DFT results

Calculations on LiGaO2 in P63/mmc with PBE0+D4 yield a computed bandgap of 5.2 eV. When LiGaO2 (Pna21) is measured, the band gap is 5.6 eV (powder, optical band gap).
Calculations on Ca6SnGeO2 in #123 (ε_biax = +2.4% in the (001) plane) with PBE+D3(BJ) yield a cell volume per atom of 22 A^3/atom.
Calculations on Zr2Ti3N5 in #139 (ε_biax = +0.75% in the (001) plane) with PET-MAD-S 1.6 (machine-learned potential) yield a total energy per atom referenced to zero strain of 2.116 meV per atom and a mean biaxial stress (tension positive) of 4.136 GPa.
With DFT-PBEsol, we obtain for InGa2AlSb4 in #25 (at 4 GPa) a lowest zone-centre optic mode frequency (negative when imaginary) of 27.83 cm-1.
With DFT-r2SCAN, we obtain for Ba2ZrTiO6 in #25 (remark: doubtful) a hole eff. mass (directional harmonic avg.) of 1.334 m₀.
Calculations on CeRuPO in P4/nmm (at 10 GPa) with DFT (LDA) (remark: doubtful: the average over energy may be far from the value at the Fermi level itself, and can even change the other way) yield a density of states within about 0.2 eV of the Fermi energy of 0.961 states/eV per atom and a spin polarisation near the Fermi level of 23.97 %.
Calculations on K2Fe2Sn2O7 in #2 with PBE+U yield a cell volume per atom of 19 A^3/atom.
With PBEsol+SOC, we obtain for SnGeSi in #12 (ε_biax = -0.5% in the (001) plane) a density of states within about 0.2 eV of the Fermi energy of 0.098 states/eV per atom.
With PBE+D3(BJ), we obtain for Al3AsSb2 in Imm2 a me* of 0.36 m₀.
With DFT-PBEsol, we obtain for Ti2MoRu in P2/m (on the lattice of Ti2MoFe) a density of states within about 0.2 eV of the Fermi energy of 0.962 states/eV per atom and a ⟨vF⟩ of 3.954 10⁵ m/s.
With DFT-r2SCAN, we obtain for CaMgB8 in Pmn21 (-1.5% biaxial strain in the (001) plane) a computed Eg^dir of 1.347 eV.
With LDA (VWN), we obtain for SiGe in P3m1 a computed bandgap of 0.4 eV. As measured, Si0.5Ge0.5 (alloy, amorphous) has an optical gap of 1.43 eV (film, hydrogenated a-Si,Ge:H, about 50 at.% Ge, magnetron sputtered, Tauc plot).
Calculations on HfNbW2O8 in C2/m with DFT (LDA) yield a density of states within about 0.4 eV of the Fermi energy of 0.536 states/eV per atom.
Calculations on In3Ga2AlAs6 in #5 with PET-OMat-S (machine-learned potential) yield a Hill shear modulus of 29.90 GPa and an aggregate Young's modulus Y (VRH) of 75.62 GPa.
Calculations on HfZr in P-3m1 with optB86b-vdW yield an enthalpy of formation of 0.0 eV per atom.
With LDA (VWN), we obtain for ZrTiSi4 in #22 a density of states within about 0.2 eV of the Fermi energy of 0.368 states/eV per atom.